{"formula": "RbLiSiF6", "sg": "F-43m, cubic", "xc": "r²SCAN", "E_form [eV atom⁻¹]": -3.32}
{"formula": "Zn2Te", "sg": "Fm-3m, cubic", "xc": "r2SCAN+rVV10, for the best-conducting or the mean polarisation", "lowest plasmon resonance energy (max-conductivity or avg. polarization) [eV]": 13.48}
{"formula": "SrGeN2", "sg": "I-42d", "xc": "r²SCAN", "largest principal effective mass of holes [mₑ]": 2.93, "VB1–VB2 splitting at the VBM [eV]": 0.43, "min[E_CB2(k) − E_CB1(k)] for k near the CBM [eV]": 0.79, "smallest energy separation to the next band among states near the valence band maximum [eV]": 0.34}
{"formula": "ScRh3B2", "sg": "Cm, monoclinic", "xc": "r²SCAN", "magnetic moment per atom [μB/atom]": 0.00}
{"formula": "InCl", "sg": "Cmcm", "xc": "vdW-DF-cx", "cell volume per atom [Å3/atom]": 28.0, "experimental value": "InCl (P213): volume 29.56 Å³/atom (diffraction)"}
{"formula": "Y2ThIrBr3", "sg": "P2_1/m, monoclinic", "xc": "PBEsol", "net transport spin polarization along the majority-spin direction [%]": 0.0, "plasma frequency anisotropy ωp,max/ωp,mid": 2.4}
{"formula": "LiIr2Ga", "sg": "Fm-3m", "xc": "r²SCAN", "magnetic moment per atom [μB/atom]": 0.00}
{"formula": "SrAg", "sg": "Cmcm, orthorhombic", "case": "spin-restricted", "xc": "r²SCAN", "ρ_calc [g/cm3]": 5.13, "atomization energy per atom [eV atom⁻¹]": 2.62, "D(EF) [per eV per atom]": 0.612, "experimental value": "SrAg (orthorhombic, Pnma): density 5.13 g/cm³ (X-ray diffraction)"}
{"formula": "PrAuSb2", "sg": "P4/nmm, tetragonal", "xc": "PBEsol, harmonic", "ω_max (PBEsol phonons) [cm-1]": 162, "most negative phonon frequency (PBEsol, 0 if no imaginary modes) [cm-1]": 0, "PBEsol frequency of the lowest zone-center optical mode (imaginary given as negative) [cm-1]": 41, "average Sb vibrational frequency (PBEsol) [cm-1]": 107, "PBEsol rms displacement of Sb along one axis at 298 K [Å]": 0.097, "PBEsol rms displacement of Sb along one axis at 0 K [Å]": 0.039}
{"formula": "Co2FeSi", "sg": "Fm-3m", "xc": "phonons alone in PBEsol, with the spins held in order, at 300 K", "electronic mean free path ℓ (300 K, phonon scattering only) [nm]": 17.1, "phonon contribution to the electrical resistivity at 300 K [μΩ cm]": 7.02}
{"formula": "Cs2PdC2", "sg": "P-3m1", "xc": "r²SCAN", "ρ_calc [g/cm3]": 4.47, "energy relative to competing phases [meV per atom]": 0, "atomization energy per atom [eV atom⁻¹]": 4.19}
{"formula": "ScRhZnSn", "sg": "F-43m, cubic", "xc": "r²SCAN", "ρ_calc [g/cm3]": 8.11, "energy relative to competing phases [meV per atom]": 141, "atomization energy per atom [eV atom⁻¹]": 4.11, "D(EF) [per eV per atom]": 0.40}